Simulation summary

- ZrF2 (zirconium(II) fluoride) (#160): rVV10 V/N 14 Å³/atom
- HfZr2Se3S3 (#1): HSE06+D3 V/N 25 Å³/atom
- V3P (#223): MS1 V/N 12 Å³/atom
- SrInN (#129): PBEsol V/N 20 Å³/atom
- LaHTe2 (P21/m): r²SCAN+D3(BJ) V/N 30 Å³/atom
- Ti6O (Cmmm): HSE12 V/N 15 Å³/atom [experiment: Ti6O (P-31m): volume = 15.43 Å³/atom (diffraction)]
- Ga4Sb3P (#215): mBEEF V/N 26 Å³/atom
- In2GaAl2P5 (R3m), at 1 GPa: r2SCAN V/N 22 Å³/atom
- Nb4C3N (#65): MACE-MPA-0 (machine-learned potential) V/N 11 Å³/atom
- TaW3 (#71): rev-vdW-DF2 V/N 16 Å³/atom
- Heusler FeCo2Ge (#225): PBEsol V/N 11 Å³/atom
- IrPt2Cu (#47): SevenNet-0 (machine-learned potential) (remark: doubtful: it relaxed to a cell whose proportions differ from the given one's by over 8%) V/N 15 Å³/atom
- V2NP (#194): PET-OMAD-S (machine-learned potential) V/N 11 Å³/atom
- CdZn2SSe2 (#44): PBE0-1/3 V/N 24 Å³/atom
- Pd4Ni (I4/mmm), +2% uniaxial strain along [110]: HSE06 V/N 14 Å³/atom
- CsCaH2F (#123): r²SCAN+D3(BJ)-ATM V/N 19 Å³/atom